First-principles data

Compound  Symmetry  Case  Functional  Remark  Result  experiment
tungsten dinitride  Fd-3m  (001)-plane biaxial strain: +2.4%  DFT (LDA)  -  V/N 25.1 Å^3/atom  unstrained WN2 (R-3m): volume 13.18 Å³/atom (diffraction)
F6YZr  Fm-3m  under uniaxial strain of +1.5% in the [110] direction  hybrid DFT (HSE06)  -  density of states within about 0.2 eV of the Fermi energy 0.494 states/eV per atom; energy relative to the unstrained structure -11.46 meV atom⁻¹; axial stress under uniaxial loading (tensile positive) -1.200 GPa  -
AgAlB4  Immm  -  DFT (r2SCAN)  -  density of states within about 0.2 eV of the Fermi energy 0.174 states/eV per atom; isotropically averaged Drude plasma energy 6.727 eV; mean ρ0 × λ over crystal directions 10.92 10⁻¹⁶ Ω m²  -
ordered Ba0.5Ca0.5AuBi  P-3m1  -  hybrid DFT (HSE06)  -  lowest zone-centre optic mode frequency (negative when imaginary) 27.27 1/cm  -
Li2ZnBrCl3  Cm  -  SG4  -  E_f -1.42 eV atom⁻¹  -
ordered SrCdSi0.5Ge0.5  P4mm  -  hybrid DFT (HSE06)  -  calculated bandgap 0.00 eV  -
CFN2Sc  Cmcm  -  DFT (r2SCAN)  -  calculated minimum direct energy gap 2.275 eV  -
ordered Sn0.125Ge0.625Si0.25  R3m  -  GFN1-xTB (tight binding)  -  density of states within about 0.2 eV of the Fermi energy 0.052 states/eV per atom  -
AlMo2Ru  P4mm  -  PET-OMAD-S (machine-learned potential)  -  bulk modulus B 224 GPa  -
Al5AsGaP5  Cm  at 1 GPa  DFT (PBEsol)  without LO-TO splitting  highest optical phonon frequency at Γ 446 1/cm  -
Hf2Sn  I4/mmm  -  rSCAN  doubtful: it includes the strain energy of another functional's geometry  E_f -0.34 eV atom⁻¹  -
cobalt(II) metaphosphate  P-31m  lattice fixed to that of CoAs2O6  DFT (PBEsol)  without LO-TO splitting  highest optical phonon frequency at Γ 763 1/cm  -
Nb3WO6  R3  -  DFT (PBEsol)  -  E_f -2.09 eV atom⁻¹  -
LuCu4In  F-43m  +3.6% biaxial strain in the (001) plane  DFT (PBEsol)  -  density of states within about 0.2 eV of the Fermi energy 0.123 states/eV per atom; energy relative to the unstrained structure 21.75 meV atom⁻¹; average in-plane stress (tensile positive) 6.188 GPa  -
MoP2  Cmc21  -  hybrid DFT (HSE06)  -  V/N 14.4 Å^3/atom  -
AgBaGe2Si  I4mm  -  DFT (r2SCAN)  -  V/N 22.2 Å^3/atom  -
PbClI  P3m1  -  DFT (LDA)  -  V/N 33.5 Å^3/atom  -
CGeSi6  P3m1  (0001)-plane biaxial strain: +1.5%  DFT (r2SCAN)  -  unit-cell parameter a 3.729 Å; length of lattice vector c 12.25 Å; mass per unit volume 2.850 g/cc; average nearest-neighbor distance 2.233 Å; minimum distance from Si to its nearest neighbors 2.220 Å; largest Si–ligand distance in the first coordination shell 2.364 Å  -
ordered Sr0.5Ca0.5AuGa  P-3m1  under uniaxial strain of -0.75% in the [1-100] direction  DFT (r2SCAN)  without LO-TO splitting  highest optical phonon frequency at Γ 207 1/cm  -
Ag4Sb2Sr  R-3m  -  hybrid DFT (HSE06)  -  V/N 23.8 Å^3/atom  volume 23.19 Å³/atom (295 K, diffraction)
As2Ca2SSr2  I4/mmm  -  hybrid DFT (HSE06)  without LO-TO splitting  highest optical phonon frequency at Γ 447 1/cm  -
CsLiMgO2  C2/m  -  hybrid DFT (HSE06)  -  E_f -1.91 eV atom⁻¹  -
Cl2F2La2Se  R-3m  -  HSE06+D3(BJ)  -  bulk modulus B 49 GPa  -
sodium hydroselenide  Ama2  -  DFT (r2SCAN)  -  calculated bandgap 3.16 eV  -